Simulation summary

When Au4Ca4BiSb3 [P-43m, no. 215] is calculated with DFT-HSE06, the incompressibility is 61 GPa. We ran DFT-PBEsol on Ti3Mo2Co [P4/mmm, no. 123] and found that its incompressibility is 185 GPa. In experiments on SrCO3 (Pnma), the bulk modulus is 62 GPa (powder, high-pressure X-ray diffraction). We ran DFT-PBEsol on SrCO3 [P2_1/m, no. 11] and found that its incompressibility is 61 GPa. When Ba3Sr3As4P2 [P-62m, no. 189] is calculated with DFT-PBEsol, the incompressibility is 42 GPa. When WIrGe [F-43m] is calculated with DFT-HSE06, the incompressibility is 242 GPa. We ran PET-OMat-S (machine-learned potential) on Hf4Ge4Se3S [I4mm] and found that its incompressibility is 111 GPa. When In4PAs3 [P-4m2, no. 115] is calculated with PET-OMAD-S (machine-learned potential), the incompressibility is 56 GPa. We ran DFT-HSE06 on Mg2LaAg [F-43m, no. 216] and found that its incompressibility is 46 GPa.